Calculated properties

ZrV$_{2}$Fe$_{9}$ in #166 was studied in r2SCAN meta-GGA, where its average volume per atom equals 13 Å3/atom. Within r2SCAN meta-GGA, Sc$_{4}$Ni$_{3}$Al$_{16}$ in #123 is found to have an average volume per atom of 16 Å3/atom. Y$_{3}$Mg$_{3}$PdCuAu in #174 was studied in r2SCAN meta-GGA, where its average volume per atom equals 22 Å3/atom. Within r²SCAN+rVV10, TaV$_{2}$Se$_{6}$ in #12 is found to have an average volume per atom of 22 Å3/atom. Within r2SCAN meta-GGA, Pd6AgGa in P4/mmm is found to have an average volume per atom of 15 Å3/atom. Within r2SCAN meta-GGA, Na$_{6}$UMo$_{4}$O$_{18}$ in #2 is found to have an average volume per atom of 15 Å3/atom. As measured, it has a volume of 14.95 Å³/atom (diffraction). Within r2SCAN meta-GGA, CePtGa$_{3}$ in #107 is found to have an average volume per atom of 20 Å3/atom. NiPt$_{9}$Sn$_{2}$ in #123 was studied in r2SCAN meta-GGA, where its average volume per atom equals 16 Å3/atom. Within r2SCAN meta-GGA, Ba$_{2}$Rh$_{4}$Sn$_{3}$Bi in #115 is found to have an average volume per atom of 24 Å3/atom. In$_{2}$SnBi$_{2}$ in #12 was studied in r²SCAN+rVV10, where its average volume per atom equals 29 Å3/atom. Within r²SCAN+U, AcGeMoO$_{6}$ in #149 is found to have an average volume per atom of 14 Å3/atom. Within r2SCAN meta-GGA, LiNb$_{3}$Rh$_{4}$Bi$_{4}$ in #121 is found to have an average volume per atom of 21 Å3/atom. Within r2SCAN meta-GGA, La$_{2}$Sc$_{3}$Sn$_{4}$ in #14 is found to have an average volume per atom of 27 Å3/atom. PbScO$_{2}$F in #99 was studied in r2SCAN meta-GGA, where its average volume per atom equals 15 Å3/atom. Hf2IrSi2 in Immm was studied in r2SCAN meta-GGA, where its average volume per atom equals 16 Å3/atom. Mg$_{5}$ZrRh$_{6}$ in #65 was studied in r2SCAN meta-GGA, where its average volume per atom equals 15 Å3/atom. Ni$_{4}$PdCu$_{7}$ in #2 was studied in r2SCAN meta-GGA, where its average volume per atom equals 11 Å3/atom. Within r2SCAN meta-GGA, La2MnPt4Ga3 in P-4m2 is found to have an average volume per atom of 20 Å3/atom. Within r²SCAN+rVV10, C14H8N2O8 in P-1 is found to have an average volume per atom of 10 Å3/atom. Experiment gives C14H8N2O8 (P-1) a volume of 10.32 Å³/atom (296 K, diffraction). Within r2SCAN meta-GGA, Na$_{2}$Li$_{2}$NpO$_{4}$ in #12 is found to have an average volume per atom of 13 Å3/atom. Sr$_{2}$MgIr$_{4}$Sb$_{3}$ in #115 was studied in r2SCAN meta-GGA, where its average volume per atom equals 21 Å3/atom. Within r2SCAN meta-GGA, Ag$_{4}$Au$_{2}$Ga in #2 is found to have an average volume per atom of 17 Å3/atom. Na$_{3}$DyBi$_{2}$Se$_{6}$ in #12 was studied in r²SCAN+rVV10, where its average volume per atom equals 26 Å3/atom. PuS$_{2}$O$_{9}$ in #2 was studied in r2SCAN meta-GGA, where its average volume per atom equals 14 Å3/atom.